DFT results

Crystal & Symmetry & Case & Theory & Remark & Result & experimental value \\
\hline
Zn₁₇Ti₁₅N₃₂ (010) surface & P1 & - & r²SCAN & - & surface energy 1.68 J/m2 & - \\
Pd7Tl & P4/mmm & (116) surface & r²SCAN & on the Pd side of (116), next to Pd & barrier to splitting gaseous H2O in r2SCAN 0.30 eV; barrier to splitting adsorbed H2O in r2SCAN 0.81 eV; transition-state energy for splitting H2O in r2SCAN 0.3 eV; energy of H2O's fragments side by side in r2SCAN -0.81 eV & - \\
SrGdO2F & Pnma & - & r²SCAN & - & density 6.00 g/cm³; energy above competing phases 132 meV/atom; cohesive energy 6.07 eV/atom & - \\
VW₂B₄ (112) surface & Immm & - & r²SCAN & - & surface energy 2.29 J/m2 & - \\
CaMn₃GaAl₇Te₁₆ & P1 & - & HSE & - & volume 33.0 Å³/atom & - \\
Mg2Sn3Se7S & P213 & - & HSE & - & theoretical least direct gap 1.54 eV & - \\
SnBi & R3m & - & r2SCAN+rVV10 & - & density 7.39 g/cm³; energy above competing phases 60 meV/atom; cohesive energy 2.95 eV/atom; states at Fermi level 0.07 per eV per atom & - \\
Cu₂ZnSiTe₃S & Cm & - & r²SCAN & - & shear modulus 30 GPa; Young's modulus 77 GPa & - \\
YPt & P6₃/mmc & - & GGA-PBEsol & - & shear modulus 38 GPa; Young's modulus 102 GPa & - \\
Tl₂MgS₂ & Ibam & - & r2SCAN+rVV10 & - & theoretical band gap 1.67 eV & - \\
CuP₁₅ (011) surface & P2₁/c & - & r²SCAN & - & surface energy 0.09 J/m2 & - \\
B2 MgAg & - & - & r²SCAN & - & shear modulus 32 GPa; Young's modulus 84 GPa & - \\
La₂MgO₂Se₂ & P4₂/nmc & - & r2SCAN+rVV10 & - & magnetic moment 0.00 μB/atom & - \\
V₄Cd₂C₃ & P-3m1 & - & r²SCAN & - & magnetic moment 0.00 μB/atom & - \\
Cs7CaTe5F23 & P-1 & - & r2SCAN+rVV10 & - & bulk modulus 14 GPa & - \\
Ti₁₉Ge₄N₁₆ & R-3m & - & r²SCAN & - & volume 10.7 Å³/atom & - \\
Li2MnZrO4 & I-4m2 & - & r2SCAN+U & - & largest atomic moment 4.15 μB; magnetisation 0.00 T; lead of parallel spins over the best other order -47 meV per magnetic atom & - \\
Be4Te3Se & I-42m & - & HSE & - & theoretical band gap 2.76 eV & - \\
Ir₂Sb₃As₃ & R-3 & - & r2SCAN+rVV10 & - & formation energy -0.42 eV/atom & - \\
Na₃Sr₂YW₄Re₂O₂₄ & I-4 & - & HSE & - & magnetic moment 0.00 μB/atom & - \\
LuWN₃ & Pbcn & - & HSE & - & theoretical least direct gap 3.20 eV; theoretical band gap with spin-orbit coupling 3.10 eV & - \\
MnPd₄ & I4/m & - & r²SCAN & - & mean energy of a set of vacancies 1.39 eV & - \\
BaSnO₃ & P6₃/mmc & - & r²SCAN & - & bulk modulus 146 GPa & BaSnO3 (cubic perovskite, Pm-3m): bulk modulus 176 GPa (powder, 300 K, high-pressure synchrotron x-ray diffraction) \\
Mn₇Pd₉ & I4/mmm & - & r²SCAN & - & volume 14.8 Å³/atom & - \\
Ni₁₃Pd₂ & P-1 & - & r²SCAN & - & magnetic moment 0.68 μB/atom & - \\
beta-W (100) surface & - & - & the study of adsorption in HSE06 (starting from r2SCAN's structures) & - & adsorption energy of H by HSE06 -1.05 eV; adsorption energy of Cl by HSE06 -2.29 eV; adsorption energy of H less that of Cl by HSE06 1.24 eV & - \\
CsLuSc₂Zr₂N₆ & P-3m1 & - & GGA-PBEsol & - & share of the equilibrium shape on its main form of face 81 %; elongation of the equilibrium shape 1; sphericity of the equilibrium shape 0.46 & - \\
MgMo₆Se₈ (010) surface & P-1 & - & r²SCAN & - & work function 5.18 eV & - \\
Na₂InCr₂S₆ & C2/m & - & r²SCAN & - & shear modulus 21 GPa; Young's modulus 54 GPa & - \\
LiCuI₂ & I-42d & substitutional Te on the I site (TeI) & the study of a defect (r2SCAN, along one configuration coordinate) & - & room-temperature width of the acceptor's emission band 0.23 eV & - \\
ZnMo₂O₄ & Pbcm & - & r2SCAN+U & - & largest atomic moment 1.72 μB; magnetisation 0.00 T; lead of parallel spins over the best other order -134.4 meV per magnetic atom & - \\
Cr3SnC6SbTe2 & P3m1 & - & r²SCAN & - & volume 18.9 Å³/atom & - \\